Computed values

Task: estimate the DFT (r2SCAN) result for CsYHgBr6 in #149 (at p = 3 GPa).
Answer: lowest q = 0 optical phonon frequency ν_opt (minus sign if imaginary) -31.16 1/cm, mean electronic dielectric constant ε∞ 3.538, directionally averaged long-wavelength refractive index 1.881 and extraordinary minus ordinary refractive index -0.084

When unstrained NbSiAs (PbFCl type, P4/nmm) is measured, the band gap is 0 eV (a metal, no gap).
Task: estimate the r2SCAN+rVV10 result for NbSiAs in #129 ((110)-plane biaxial strain: -2%).
Answer: theoretical bandgap energy 0.00 eV

Q: What does DFT (r2SCAN) give for ZrSnO4 in #119 ((001)-plane biaxial strain: +2.4%) (remark: without LO-TO splitting)?
A: The maximum zone-center phonon frequency (no LO-TO splitting) is 651 1/cm.

Task: estimate the MACE-MPA-0 (machine-learned potential) result for Li5Pt in #189.
Answer: atomic volume 15.6 Å^3/atom

Q: What does DFT (r2SCAN) give for BiCuHfS4 in #74?
A: The enthalpy of formation is -0.98 eV per atom.

Task: estimate the DFT-PBEsol result for antiperovskite La3InO.
Answer: Poisson's ratio from the Hill-averaged bulk and shear moduli 0.268, longitudinal acoustic velocity (polycrystalline average) 4.202 km/s, polycrystalline shear wave velocity 2.367 km/s and θD^el 267.4 K

Task: estimate the vdW-DF result for Ba2Mn3As2O2 in #119.
Answer: magnetic moment 0.50 μ_B/atom

Task: estimate the QSGW result for Al2CS in P-4m2 (at 6 GPa).
Answer: theoretical bandgap energy 1.75 eV

Task: estimate the PBEsol+SOC result for NaIBr6 in #148.
Answer: bulk modulus B0 12 GPa

In experiments on Ta2C (P-3m1), the formation enthalpy is -51 kcal/mol (298 K).
Task: estimate the MACE-MPA-0 (machine-learned potential) result for α-Ta2C.
Answer: enthalpy of formation -0.64 eV per atom

Task: estimate the hybrid DFT (HSE06) result for SrCaZnAs2 in #36 ((100)-plane biaxial strain: +1.6%, cell clamped out of plane).
Answer: lowest q = 0 optical phonon frequency ν_opt (minus sign if imaginary) 76.88 1/cm

Q: What does N12-SX give for NaTlS2 in #166?
A: The theoretical bandgap energy is 1.52 eV.

Q: What does WC give for NbMn4In in #216?
A: The DOS within ~0.2 eV of EF is 1.268 states/eV per atom, the spin polarization ratio near the Fermi energy is -13.79 % and the highest spin magnetic moment among all atomic sites is 2.321 μB.

As measured, unstrained ZnP2 (P43212) has a smallest direct gap of 2.46 eV (at an unstated temperature).
Q: What does hybrid DFT (HSE06) give for red ZnP2 ((001)-plane biaxial strain: +2%)?
A: The theoretical Eg^dir is 2.121 eV.

Q: What does r2SCAN+rVV10 give for O1-NiO2 in #164?
A: The atomic volume is 9.6 Å^3/atom.

Q: What does hybrid DFT (HSE06) give for Nb2Ta2CN3 in #156?
A: The theoretical bandgap energy is 0.00 eV.